DFT results

TiZn2 (space group P-3m1) | HSE | calculated band gap: 0.00 eV
NiSrF6 (space group R-3, No. 148) | GGA-PBEsol | volume: 13.5 Å³/atom; vs experimental value: NiSrF6 (R-3m): volume = 12.02 Å³/atom (diffraction)